Simulation summary

LDA predicts that GeSSe (space group P3m1) (+2% uniaxial strain along [11-20]) has a density of states within about 0.2 eV of the Fermi level of 0.213 states/eV per atom, an energy relative to the unstrained cell of 2.403 meV/atom and a uniaxial stress, positive in tension of 1.903 GPa.
PET-OMAD-S+D3(BJ) (machine-learned potential) gives PbSi5C6 (space group P3m1) a formation energy of 0.13 eV/atom.
GGA-PBEsol predicts that Ge$_{3}$Si$_{2}$Sn (space group C222) (+1% biaxial strain in the (001) plane) has a volume of 23.8 Å³/atom.
HSE06 gives InN$_{2}$Sc (space group P4/mmm) a calculated smallest direct gap of 2.116 eV.
Experimentally, AlN (P63mc) has a volume of 10.43 Å³/atom (diffraction). PBE+D3 predicts that AlN (space group F-43m) has a volume of 10.5 Å³/atom.
vdW-DF2 gives HfZrO4 (space group P-4m2) (+3% uniaxial strain along [110], other dimensions held) a mean electron effective mass of 0.92 m_e.
SevenNet-0 (machine-learned potential) predicts that ZrMo2Cr (space group P2/m) (remark: doubtful: it relaxed to a cell whose proportions differ from the given one's by over 8%) has a shear modulus (Hill average) of 18.34 GPa, a Young's modulus (Hill average) of 53.13 GPa, a Poisson's ratio (Hill average) of 0.448, a longitudinal speed of sound in a polycrystal of 4.837 km/s, a transverse speed of sound in a polycrystal of 1.482 km/s and an elastic Debye temperature of 196.8 K.
GW (G₀W₀@PBE) gives Al$_{2}$SeTe (space group R3m) a calculated smallest direct gap of 2.246 eV.
PBE0@PBE gives zinc tin nitride (space group R$\bar{3}$m) (on the lattice of ZnGeN2) a calculated band gap of 3.31 eV.
GGA-PBEsol predicts that AlGaPSb (space group Pm) has a calculated smallest direct gap of 0.445 eV.
GFN1-xTB (tight binding) predicts that BGaIn$_{6}$N$_{8}$ (space group P$\bar{4}$2m) has a volume of 15.0 Å³/atom.
GGA-PBE gives C$_{2}$HfNb (space group P$\bar{6}$m2) a formation energy of -0.19 eV/atom.